Simulation summary

[B3LYP] Al16AuCu15Se24S8 [P1]: ΔHf = -0.94 eV per atom
[r2SCAN+rVV10] Li-Pd-Pb compound LiPdPb4 [I4/mcm]: ΔHf = -0.21 eV per atom
[DFT-HSE06] cubic spinel cadmium indate: calculated energy gap = 2.57 eV
[r2SCAN+rVV10] TaNiSi [Pnma], (001) surface, no spin: surface energy = 3.13 J m⁻²
[DFT-r2SCAN] Fe2SmSiC(112) surface [Cmcm]: surface energy = 1.65 J m⁻²
[DFT-r2SCAN] SnNbO4 (tin niobium oxide) [C2/c]: incompressibility = 112 GPa
[G0W0 with spin-orbit coupling] pyrite-type CdSe2 [Pa-3]: calculated energy gap = 1.61 eV
[r2SCAN+rVV10] Ag2ZnIn2S5 [Cm], neutral S vacancy: total magnetic moment change ΔM upon vacancy formation = 0.00 μ_B
[DFT-r2SCAN] Mn-Fe-Al compound MnFe6Al5 [Cmmm]: maximum local magnetic moment = 3.16 μ_B, magnetic polarization J = 0.00 T, unsigned degree of spin polarisation at EF = 0.00 %, E(lowest non-FM order) − E(FM) = -18 meV per magnetic atom
[r2SCAN+rVV10] Ni2CrTe3 (nickel chromium telluride) [P6_3/mmc]: D_calc = 7.73 g/cm³, energy relative to competing phases = 76 meV/atom, crystal binding energy relative to isolated atoms = 3.73 eV per atom, electronic density of states at the Fermi level N(EF) = 0.29 per eV per atom
[a search for surface states (r2SCAN)] Ca3Ga4O9 (calcium gallium oxide) [P-1]: calculated portion of the bandgap spanned by surface states = 0.27 eV, calculated intrusion of filled surface bands into the bulk gap = 0.27 eV, calculated extension of empty surface states into the gap from the conduction band edge = 0.00 eV
[DFT-r2SCAN] Na-Ba-Rh compound Na3Ba9Rh2 [P-3m1]: average volume per atom = 51.8 Å³ per atom
[r2SCAN+rVV10] wurtzite-derived Mg2SbN3 [Cmc2_1]: ΔHf = -0.58 eV per atom
[BEEF-vdW] Nb4O5 (niobium oxide) [P4_2/nmc]: average volume per atom = 12.1 Å³ per atom; vs measured: volume = 11.83 Å³/atom (diffraction)
[DFT-r2SCAN] Zr-Pt-Zn compound ZrPtZn [Cmcm], (130) surface (remark: on (130), with the saddle 0.85 eV below the gas): activation barrier Ea for dissociative adsorption of H2O(g) calculated with the r2SCAN functional = 0.00 eV
[a learned potential (on structures that it relaxed and DFT didn't)] Mn2V3O8 (manganese vanadium oxide) [C2/m], ion: Cu, by: interstitial, directions: 1: ML-potential diffusion barrier for interstitial copper along the most favourable path = 0.164 eV
[DFT-r2SCAN] CsCl-type RuTi: elastic shear modulus = 118 GPa, elastic modulus = 303 GPa
[r2SCAN+U] Gd7Ti8O26 [P1]: D_calc = 5.90 g/cm³, energy relative to competing phases = 74 meV/atom
[r2SCAN+U+rVV10] Co5Te4O11Cl4 [P-1]: ΔHf = -1.20 eV per atom
[DFT-r2SCAN] MnIr8As23 (manganese iridium arsenide) [Pm]: D_calc = 8.90 g/cm³, energy relative to competing phases = 74 meV/atom, crystal binding energy relative to isolated atoms = 4.37 eV per atom
[DFT-r2SCAN] MoN2 [Fd-3m]: D_calc = 2.71 g/cm³, energy relative to competing phases = 326 meV/atom, crystal binding energy relative to isolated atoms = 5.18 eV per atom
[r2SCAN+rVV10] ordered Mg0.25Hg0.5Cd0.25Te [I-4]: incompressibility = 42 GPa
[DFT-r2SCAN] NiIr3Sb8 (nickel iridium antimonide) [P2/m]: average volume per atom = 22.4 Å³ per atom
[DFT-r2SCAN] Y-Co-Al compound Y3Co2Al9 [Immm]: incompressibility = 93 GPa